Computed values

- MgGeN$_2$ in P3m1, (11$\bar{2}$0) surface plane, 9.6 Å thick film: revPBE+D3(BJ) (remark: doubtful: it includes the strain energy of another functional's geometry) surface energy 1.7 J/m²
- Ga$_3$AlN$_4$ in Cm, (010) surface plane, 7.9 Å thick film: DFT (r2SCAN) (remark: doubtful: it includes the strain energy of another functional's geometry) surface energy 2.1 J/m²
- In2GaSb3 in Imm2, (100) surface, 9.0 Å film: AM05 electron affinity 3.6 eV
- Sn$_3$S$_2$Se$_4$ in P$\bar{3}$m1, chlorine substituting for selenium (site 1 of 2), on 1 of 16 sublattice sites: r²SCAN+D3(BJ) lattice constant a 3.775 Å, lattice constant c 18.44 Å, mean distance from the doped site to its 3 nearest neighbours 2.775 Å, change in volume per atom 0.064 %
- ε-TaN in P$\bar{6}$2m, (10$\bar{1}$0) surface plane, 16.6 Å thick film: DFT (PBE) work function 4.4 eV [measured: TaN (phase not stated): work function = 4.3 eV (film, approximate, gate metal)]
- beta-Sn in I4$_1$/amd, (001) surface plane, 11.1 Å thick film: r²SCAN+rVV10 work function 4.2 eV [measured: Sn (A5, I41/amd): work function = 4.31 eV (photoelectric)]
- GeSb$_2$Se$_4$ in R3m: HSE03 theoretical smallest direct gap 0.422 eV
- RbTi2CP in P4mm: DFT (r2SCAN) volume 23 Å³ per atom
- Pb$_2$SSe in R3m, (11$\bar{2}$0) surface plane, 6.3 Å thick film: HSE06@PBE theoretical band gap 0.9 eV [measured: bulk PbS0.5Se0.5 (alloy, Fm-3m): band gap = 0.33 eV (300 K)]
- Sc$_2$AlN$_3$ in Immm, (001) surface plane, 9.2 Å thick film: DFT (PBEsol) electron affinity 2.5 eV
- TiIrO$_4$ in P2$_1$/c, (010) surface plane, 9.2 Å thick film: DFT (PBEsol) work function 6.6 eV
- normal spinel MgIn$_2$O$_4$: DFT (PBE) density 5.696 g/cm³, mean distance to the nearest neighbour 2.096 Å, lattice constant a 9.051 Å, mean distance from In to its 6 nearest neighbours 2.212 Å [measured: a = 8.81 Å (spinel, inverse spinel)]
- Hf$_3$Ge$_3$N$_8$ in Imm2: DFT (PBEsol) energy of formation -0.7 eV per atom
- NiPO3 in C2/m, sheet, 2 layers: HSEsol (remark: not the ground state; doubtful: the step to a band edge, which was taken from another method's bands, may not hold here) theoretical band gap 3.5 eV
- HfSn$_3$S$_8$ in P$\bar{3}$m1, 2D sheet, 1L: rVV10 ionization potential 6.9 eV
- 1T-SnSe$_2$ in P$\bar{3}$m1, 2D sheet, 1L: PBEsol+D3(BJ) electron affinity 5.3 eV [measured: SnSe2 (P-3m1): electron affinity = 5.18 eV (n-type)]
- CdSnTe3 in R3m, (11-20) surface, 6.5 Å film: DFT-LDA (remark: doubtful: it includes the strain energy of another functional's geometry) surface energy 0.4 J/m²
- Ti$_3$Ta$_3$Al$_2$C$_4$ in P$\bar{3}$m1: DFT (PBE) lattice constant a 3.097 Å, lattice constant c 18.93 Å
- MgZnO$_2$, (001)-oriented slab, thickness ~11 Å, Cu replacing the outermost Zn atoms: DFT (PBEsol) density of states within about 0.2 eV of the Fermi level 0.227 states/eV per atom
- Sb$_2$Se$_3$, 2D sheet: DFT-LDA ionization potential 5.8 eV
- NiSi in Pmmn, (001) surface plane, 9.4 Å thick film: DFT (r2SCAN) work function 4.6 eV [measured: NiSi (Pnma): work function = 4.7 eV]
- CSi$_9$ in I$\bar{4}$m2, magnesium substituting for silicon (site 1 of 5), on 1 of 45 sublattice sites: GFN1-xTB (tight binding) (remark: doubtful: the average over energy may be far from the value at the Fermi level itself, and can even change the other way) density of states within about 0.4 eV of the Fermi level 0.094 states/eV per atom
- Si$_3$C$_2$Ge in Imm2: PBE+D3(BJ) density of states within about 0.2 eV of the Fermi level 0.134 states/eV per atom
- AlN in F-43m, (110) surface, 15.5 Å film: DFT (PBEsol) electron affinity 3.0 eV [measured: AlN (wurtzite, P63mc): electron affinity = 1.9 eV (298 K)]
- NbSn$_2$S$_4$Se$_2$ in Cm: PBE+D3(BJ) mean spacing of the layers 5.804 Å
- Ti$_2$Ta$_2$NbVC$_6$ in Amm2, neutral missing carbon atom (site 3 of 6), relative to the pure elements, supercell of 24 atoms: DFT (r2SCAN) defect formation energy 0.7 eV
- TaMnB$_4$ in R3m, neutral missing manganese atom, referenced to the elemental phases, 24 atoms per supercell, biaxial ε$_∥$ = +1% in (0001): PET-OMat-S (machine-learned potential) defect formation energy 2.8 eV
- LaRuSi in P4/nmm, iron substituting for ruthenium, on 1 of 8 sublattice sites: DFT (PBEsol) density of states within about 0.4 eV of the Fermi level 0.689 states/eV per atom
- MnNiCl$_2$Br$_2$ in C2/m, 2D sheet, 2L: rVV10 electron affinity 5.7 eV
- tetragonal ZrO$_2$, (100) surface plane, 3.6 Å thick film: DFT (PBE) mean distance to the nearest neighbour 1.997 Å, distance between the film's outermost nuclei 1.893 Å, shortest distance between two atoms 1.997 Å
- NaGe$_3$P$_3$ in Pmc2$_1$, lithium substituting for sodium, on 1 of 4 sublattice sites: HSE06@PBE theoretical widest gap near the Fermi level 1.542 eV, theoretical gap between filled and empty levels 1.542 eV [measured: undoped NaGe3P3 (Pmc21): band gap = 2.06 eV (powder, diffuse reflectance)]
- InAl$_2$N$_3$ in P6$_3$mc, oxygen substituting for nitrogen (next to 1 Al and 3 In), on 1 of 18 sublattice sites: DFT (PBEsol) substitution energy -2.1 eV